First-principles data

Q: What does GGA-PBE give for rock-salt thallium monoiodide?
A: The volume per atom is 45 Å³/atom.
Experiment gives TlI (Pm-3m) a volume of 36.99 Å³/atom (diffraction).

Q: What does GGA-PBEsol give for AlCo2Cr (space group Fm-3m, no. 225) (+1% (111) biaxial strain)?
A: The volume per atom is 11 Å³/atom.